Computed values

## ScCu2GaO4 [P-3m1]
PET-OMat-S+D3(BJ) (machine-learned potential) results
remark: without LO-TO splitting
top optical phonon: 738 cm⁻¹

## TaNaKRbSe4 [I-4, no. 82]
hybrid DFT (HSE06) results
remark: doubtful: it includes the strain energy of another functional's geometry
energy of mixing from RbNa2TaSe4 and RbK2TaSe4 in the I-42m structure: -2.939 meV/atom

## Cd2Sb2O7 [C2/m]
hybrid DFT (HSE06) results
energy of formation: -1.23 eV per atom

## HfTaMn2 [P4/mmm]
optB88-vdW results
net moment: 0.00 μB per atom

## NbB4 [Immm, no. 71]
DFT (r2SCAN) results
calculated band gap: 0.00 eV

## TaCuAg2Te4 [P-42m, no. 111]
B1WC results
calculated smallest direct gap: 2.406 eV

## YCrF6 [R-3]
hybrid DFT (HSE06) results
lowest optical phonon at the zone centre (negative if imaginary): 17.64 cm⁻¹

## AlInCu2TeSe3 [P1, no. 1]
hybrid DFT (HSE06) results
remark: without LO-TO splitting
top optical phonon: 344 cm⁻¹

## GaAu2BaGe [I-4m2, no. 119]
rev-vdW-DF2 results
elastic constant C33: 82.32 GPa
elastic constant C44: 32.74 GPa
Poisson's ratio (Hill average): 0.336
longitudinal speed of sound in a polycrystal: 3.202 km/s
transverse speed of sound in a polycrystal: 1.593 km/s
elastic Debye temperature: 185.3 K

## Cu4NiCo [P4/mmm, no. 123]
DFT (LDA) results
net moment: 0.26 μB per atom

## AlKSi [P63/mmc, no. 194]
PET-OMAD-S (machine-learned potential) results
shear modulus (Hill average): 26.73 GPa
Young's modulus (Hill average): 63.92 GPa
elastic constant C11: 117.8 GPa
elastic constant C12: 35.38 GPa
elastic constant C13: 3.95 GPa
elastic constant C33: 43.25 GPa

## CrV2Nb3 [Cmmm, no. 65], +3.6% biaxial strain in the (001) plane
DFT (r2SCAN) results
remark: without LO-TO splitting
top optical phonon: 254 cm⁻¹

## Ir4Ti3HfY2 [C222, no. 21]
r2SCAN+SOC results
density of states within about 0.2 eV of the Fermi level: 0.895 states/eV per atom

## Sn3TeS3Se2 [Cm, no. 8]
r2SCAN+D3(BJ) results
energy of formation: -0.43 eV per atom

## HfZrTiS6 [P3m1], +0.75% uniaxial strain along [11-20]
DFT (LDA) results
remark: doubtful: the cells may differ in a second way, such as a distortion that only some of them made, so their differences needn't come from the stated change
calculated smallest direct gap: 0.313 eV

## Sc6CoIr3Sn2 [I4mm]
DFT (r2SCAN) results
volume: 18.6 Å³ per atom

## MnIn2 [P4/mmm]
hybrid DFT (HSE06) results
bulk modulus: 42 GPa

## SnSr2O2SeS [Cm, no. 8]
DFT (PBEsol) results
hole mass (harmonic mean over directions): 0.985 m_e
shear modulus (Hill average): 28.63 GPa
Young's modulus (Hill average): 73.98 GPa
highest zone-centre vibration of the computed cell: 573.9 cm⁻¹
energy of mixing from Sr2SnO2S2 and Sr2SnO2Se2 in the C2/m structure: 3.933 meV/atom
Poisson's ratio (Hill average): 0.292

## Ga4PN3 [Pm-3m, no. 221]
DFT (r2SCAN) results
density: 6.394 g/cm³
mean distance to the nearest neighbour: 2.252 Å
lattice constant a: 4.504 Å
mean distance from N to its 6 nearest neighbours: 2.252 Å
mean distance from P to its 6 nearest neighbours: 2.252 Å

## PtZrGe [F-43m, no. 216]
DFT (LDA) results
volume: 19.0 Å³ per atom
experiment: PtZrGe (Pnma): volume 16.91 Å³/atom (295 K, diffraction)

## Al2Ag3Ca [Cmmm, no. 65]
HSEsol+SOC results
density of states within about 0.2 eV of the Fermi level: 0.237 states/eV per atom

## Ga2NbTa2 [P4/mbm, no. 127]
hybrid DFT (HSE06) results
density of states within about 0.2 eV of the Fermi level: 0.255 states/eV per atom

## ZrZn2O4 [Fd-3m, no. 227]
DFT (PBEsol) results
volume: 11.7 Å³ per atom

## VTi2C3 [Immm, no. 71]
HISS results
bulk modulus: 317 GPa

## MgZn2WN4 [I-42m]
DFT (r2SCAN) results
mean lattice thermal conductivity at 300 K: 38.40 W/(m K)
lattice thermal conductivity across the c axis at 300 K: 37.26 W/(m K)
lattice thermal conductivity along the c axis at 300 K: 40.68 W/(m K)
mean lattice thermal conductivity at 300 K with a single isotope of each element: 40.19 W/(m K)

## Y6C3Se2S [C2/m, no. 12], +1.5% biaxial strain in the (001) plane
hybrid DFT (HSE06) results
calculated band gap: 0.50 eV

## V2MgTe4 [C2/m, no. 12]
SevenNet-l3i5 (machine-learned potential) results
lowest optical phonon at the zone centre (negative if imaginary): 66.80 cm⁻¹

## Cu2GeSSe2 [Cmc21, no. 36]
HLE16 results
calculated band gap: 0.58 eV

## Cu4TiMg [Cmmm, no. 65]
PET-OMAD-S (machine-learned potential) results
shear modulus (Hill average): 50.61 GPa
Young's modulus (Hill average): 133.0 GPa
Poisson's ratio (Hill average): 0.314
longitudinal speed of sound in a polycrystal: 5.207 km/s
transverse speed of sound in a polycrystal: 2.711 km/s
elastic Debye temperature: 383.0 K

## Sb2AsP9 [P1, no. 1]
rVV10 results
density of states within about 0.4 eV of the Fermi level: 0.217 states/eV per atom

## γ′-GaSe
DFT (LDA) results
volume: 23.6 Å³ per atom
experiment: GaSe (P63/mmc): volume 24.24 Å³/atom (diffraction)

## IrAlLi2O4 [P2/m, no. 10]
hybrid DFT (HSE06) results
mean distance from the Ir site to its 6 nearest neighbours: 2.060 Å